How well do first-principles methods describe NaScP2O7 (P21/c)?

### Volume
| source | value | notes |
|---|---|---|
| r2SCAN+rVV10 | 12.64 Å³/atom | calculated |
| r²SCAN | 12.85 Å³/atom | calculated |
| experiment | 13.09 Å³/atom | 293 K, diffraction |